DFT results

When MgGe2TiO5 (space group P3m1) (under 0.5 GPa pressure) is calculated with rVV10, the V/N is 14.1 A^3/atom.
When AlGaIn2O6 (space group Cm) is calculated with MACE-MPA-0 (machine-learned potential), the V/N is 12.5 A^3/atom.
We ran GGA-PBEsol on Sb2B3N5 (space group R3m) (at 2.5 GPa) and found that its V/N is 9.3 A^3/atom.
When Ge2ZrTiO6 (space group P4/mmm) (under 8 GPa pressure) is calculated with SevenNet-0 (machine-learned potential), the V/N is 12.5 A^3/atom.
When CuNiCo (space group Imm2) (+3% equibiaxial strain in (100)) is calculated with GGA-PBEsol, the V/N is 11.1 A^3/atom.
When TaScBa2O6 (space group P4/mmm) (+0.5% equibiaxial strain in (110)) is calculated with GGA-PBE, the V/N is 14.5 A^3/atom.
We ran GGA-PBE on Pt3ZrSi3Ge (space group Pm) (under 12 GPa pressure) and found that its V/N is 15.2 A^3/atom.
We ran GGA-PBEsol on ZnS (space group P63mc) (initial structure: P63mc, variant 1) and found that its V/N is 19.2 A^3/atom. As measured, ZnS (4-layer polytype, P63mc) has a volume of 19.81 Å³/atom (diffraction).
We ran GGA-PBEsol on ScTaH2 (space group Pmmm) and found that its V/N is 11.2 A^3/atom.
We ran GGA-PBEsol on GaNi2 (space group Cmmm) and found that its V/N is 11.6 A^3/atom.
We ran DFT-LDA on FeMnTi2 (space group P4/mmm) and found that its V/N is 12.2 A^3/atom.
When Ir4ScSr (space group F-43m) is calculated with SevenNet-l3i5 (machine-learned potential), the V/N is 18.2 A^3/atom.
When kyanite (Al2SiO5) (+2% axial strain in the [001] direction) is calculated with GGA-PBE, the V/N is 9.6 A^3/atom. As measured, unstrained Al2SiO5 (P-1) has a volume of 9.13 Å³/atom (diffraction).
When SiMoN2 (space group R-3m) is calculated with GGA-PBEsol, the V/N is 8.8 A^3/atom.
When defect pyrochlore W2CsO6 is calculated with MACE-MPA-0 (machine-learned potential), the V/N is 16.3 A^3/atom.
When PbGe (space group F-43m) (+1.5% equibiaxial strain in (110)) is calculated with GGA-PBE, the V/N is 33.9 A^3/atom.